HSE06+D3(BJ) predicts that 1T-HfSe2 (P-3m1) has a theoretical lowest direct band-gap energy E$_{dir}$ of 2.253 eV. In experiments on it, the smallest direct gap is 2.02 eV (1T, reflectivity). HSE06+D3(BJ) predicts that H$_4$SnAs$_2$F$_2$ (C2/m, No. 12) has a theoretical lowest direct band-gap energy E$_{dir}$ of 1.486 eV.